Calculated properties

| formula | symmetry | system | method | result | measured |
|---|---|---|---|---|---|
| IrGa2O6 | No. 136 | - | DFT (r2SCAN) | enthalpy of formation -1.4 eV per atom | - |
| CoVSb(110) surface | No. 216 | - | DFT (r2SCAN) | γ_surf 1.2 J m-2 | - |
| chalcopyrite LiInSe2 | I-42d | - | DFT (r2SCAN) | mass density 4.41 g cm⁻³; energy relative to competing phases -72 meV atom⁻¹; E_coh per atom 3.31 eV per atom | LiInSe2 (orthorhombic, Pna21): density 4.47 g/cm³ |
| Be3Mo | No. 166 | - | DFT (r2SCAN) | volume 10 Å³ per atom | - |
| B1 BaS | - | - | diffusion Monte Carlo on cohesion (with LDA's fixed nodes, against r2SCAN) | diffusion Monte Carlo correction to the cohesive energy -0.03 eV per atom | - |
| Zn3Ni5 | No. 65 | - | derived from VASP (r2SCAN) and from the RPA on formation and cohesion (on r2SCAN's orbitals) | random-phase approximation energy of formation relative to the DFT value -0.023 eV per atom | - |
| Ni2Fe5(10-17) surface | No. 166 | - | DFT (r2SCAN) | γ_surf 2.2 J m-2 | - |
| Ag3NaO2 | No. 72 | - | DFT (r2SCAN) | volume 16 Å³ per atom | volume 16.00 Å³/atom (diffraction) |
| AlNaSiO4 | No. 11 | - | DFT (r2SCAN) | magnetic moment 0.0 μB per atom | - |
| Mn2GaO5B | No. 55 | - | r2SCAN+U | volume 10 Å³ per atom | - |
| CrGeSbO6 | No. 102 | - | r2SCAN+U | volume 10 Å³ per atom | - |
| PdAg2O2 | No. 71 | - | DFT (r2SCAN) | mass density 8.61 g cm⁻³; energy relative to competing phases 36 meV atom⁻¹ | - |
| Cs2Te2 | No. 194 | - | DFT (r2SCAN) | modulus of rigidity 5 GPa; modulus of elasticity in tension 13 GPa | - |
| ordered Hf0.5Zr1.5C | No. 164 | - | DFT (PBEsol) | compression modulus 126 GPa | - |
| (HI)(I2) | P21/c | (11-1) surface | r2SCAN+rVV10 | γ_surf 0.1 J m-2 | - |
| Ru3Sr2O10 | No. 2 | - | DFT (r2SCAN) | computed minimum direct band gap 0.46 eV | - |
| NaAsTe2 | No. 15 | - | r2SCAN+rVV10 | mass density 4.82 g cm⁻³; energy relative to competing phases 25 meV atom⁻¹; E_coh per atom 2.72 eV per atom | - |
| rock-salt BaSe | Fm-3m | - | r2SCAN+rVV10 | compression modulus 41 GPa | bulk modulus 36 GPa (rock-salt) |
| SrH4P2O4(100) surface | No. 15 | - | r2SCAN+rVV10 | valence band maximum below the vacuum level 6.3 eV | - |
| Cu2MgO3 | Pmmn | - | DFT (r2SCAN) | magnetic moment 0.0 μB per atom | - |
| wurtzite AlN | P63mc | - | diffusion Monte Carlo on cohesion (with LDA's fixed nodes, against r2SCAN+rVV10) | diffusion Monte Carlo correction to the cohesive energy -0.15 eV per atom | - |
| NbAs | I41md | - | r2SCAN+DMFT at 600 K with a fixed double counting | magnetic-ion contribution to the states at the poorer edge of the DMFT gap (0 if there is no gap or a wide band sets it) 0.00 % | - |
| In2Sc4O9(0001) surface | No. 165 | - | DFT (r2SCAN) | γ_surf 1.5 J m-2 | - |
| PdLiH3 | No. 221 | - | DFT (r2SCAN) | enthalpy of formation -0.3 eV per atom | - |
| Li(NH3)BH4 | Pnma | - | hybrid DFT (HSE06) | computed minimum direct band gap 7.38 eV | - |
| Ti7Ni3 | P63mc | - | DFT (r2SCAN) | modulus of rigidity 37 GPa; modulus of elasticity in tension 101 GPa | - |
| RbCrF6 | R-3 | - | PBEsol+DMFT at 600 K, paramagnetic | largest DMFT instantaneous on-site magnetic moment (z component) 1.66 μB; maximum persistent local magnetic moment along one axis in the paramagnetic state (DMFT) 1.00 μB; computed energy gap of the paramagnetic state from dynamical mean-field theory 0.0 eV | - |
| Ga4V2Dy(001) surface | No. 139 | - | DFT (r2SCAN) | work function φ 3.6 eV | - |
| AlZn4Ag5 | No. 123 | - | the RPA on formation and cohesion (on r2SCAN's orbitals) | RPA cohesive energy 2.19 eV per atom; formation energy in the random phase approximation -0.06 eV per atom | - |
| Zn3Fe13 | No. 38 | - | DFT (r2SCAN) | compression modulus 154 GPa | - |
| cuprite (Cu2O) | - | - | DFT (r2SCAN) | magnetic moment 0.0 μB per atom | - |
| cubic CdS(211) surface | No. 216 | - | DFT (r2SCAN) | γ_surf 0.6 J m-2 | - |